Calculated properties

At the r²SCAN level, PbCd4S5 in #139 shows a cell volume per atom of 21.6 Å3/atom.

According to SG4, AlW8 in #139 has a computed VBM–CBM gap of 0.00 eV.

At the SevenNet-0 (machine-learned potential) level, Mo2Ru3IrCo2 in #25 shows a heat of formation of -0.09 eV/atom.

According to r²SCAN, MgCdZn2O4 in Pm has a conduction-band effective mass of 0.22 m_e.

According to r²SCAN, HfZrNb2O8 in Cm has a density ρ of 6.098 g cm⁻³, an average distance from each atom to its closest neighbor of 2.011 Å, a lattice constant a of 10.63 Å, a unit cell dimension b of 4.085 Å, a unit cell dimension c of 7.859 Å and a β (conventional cell) of 111.4 deg.

At the GGA-PBEsol level, VNi2Zn3 in #123 shows a bulk modulus B0 of 168 GPa.

At the PET-OMat-S (machine-learned potential) level, CoPtPd2Si5 in #156 shows a heat of formation of -0.32 eV/atom.

At the N12 level, Hg5CdS3Se3 in P3m1 shows a cell volume per atom of 27.5 Å3/atom.

According to evGW@r2SCAN, CClN in #59 (lattice fixed to that of CBrN) has a computed lowest direct bandgap of 10.98 eV.

According to HSE, L10 PtNi in #123 has a computed VBM–CBM gap of 0.00 eV. Experimentally, Pt0.5Ni0.5 (alloy, disordered fcc, Fm-3m) has a band gap of 0 eV (a metal, no gap).

At the r²SCAN level, CoNi3Au2Sn8 in Pm (on the lattice of CoPd3Au2Sn8) shows an average distance from each atom to its closest neighbor of 2.689 Å and an average of the 8 shortest interatomic distances from the Ni site of 2.727 Å.

At the r²SCAN level, HfZrIr6B in #216 (+3% isotropic strain within the (001) plane) shows an average DOS within approximately ±0.2 eV of the Fermi level of 0.396 states/eV per atom, a strain-induced change in total energy of 39.09 meV per atom and a mean biaxial stress (tension positive) of 13.39 GPa.

According to HSE, Y2Ni3 in #64 (lattice fixed to that of Sc2Ni3) has an average DOS within approximately ±0.2 eV of the Fermi level of 0.346 states/eV per atom, a Hill-averaged shear modulus GH of 44.41 GPa, an E_VRH of 122.9 GPa, a ν (Hill average) of 0.384, a longitudinal wave velocity of the polycrystalline aggregate of 5.487 km s⁻¹ and a polycrystalline shear wave velocity of 2.379 km s⁻¹.

According to DFT-LDA, CsCl-type RhIn has an average DOS within approximately ±0.2 eV of the Fermi level of 0.640 states/eV per atom and a ⟨vF⟩ of 3.647 10⁵ m/s.

At the r²SCAN level, LuFeNSe in #123 (remark: not the ground state) shows a magnetic moment per atom of 0.91 μB per atom.

At the optB88-vdW level, Ti4PtS10 in #12 (lattice fixed to that of Sn4PtS10) shows a computed lowest direct bandgap of 0.522 eV.

At the vdW-DF3-opt1 level, Ge2Sn2SeTe3 in C2/m (remark: doubtful: it includes the strain energy of another functional's geometry) shows a heat of formation of -0.22 eV/atom.

At the r²SCAN level, cubic GaN (uniaxial [110] strain of +1.6%) shows a hole effective mass (harmonic mean over directions) of 0.414 m_e, a strain-induced change in total energy of 2.543 meV per atom and a uniaxial stress (tension positive) of 4.533 GPa. When unstrained GaN (wurtzite, P63mc) is measured, the hole mass is 0.8 m_e.

According to SOGGA11, ZnMn2CrO6 in #146 has a maximum site-projected spin moment of 3.149 μB.

According to evGW0@r2SCAN, Ga2Te5 in #87 (uniaxial [100] strain of +2%) has a computed VBM–CBM gap of 1.86 eV. Measurements on Ga2Te5 (I4/m) find a smallest direct gap of 1.36 eV (film, optical absorption corrected for scattering).

At the rVV10 level, C12H10Cl2CdN2O4 in #2 (remark: without LO-TO splitting) shows a highest optical phonon frequency at Γ of 3124 cm^-1.

At the GGA-PBEsol level, SrTi3O7 in #11 (uniaxial [100] strain of -1%) shows a hole effective mass (harmonic mean over directions) of 2.158 m_e, a strain-induced change in total energy of 0.689 meV per atom and a uniaxial stress (tension positive) of -1.650 GPa.

According to r²SCAN, NbVO5 in #9 (uniaxial [010] strain of +2%) has a cell volume per atom of 11.3 Å3/atom.

At the GGA-PBEsol level, Zr5Mo2 in I4/mmm shows a cell volume per atom of 20.0 Å3/atom.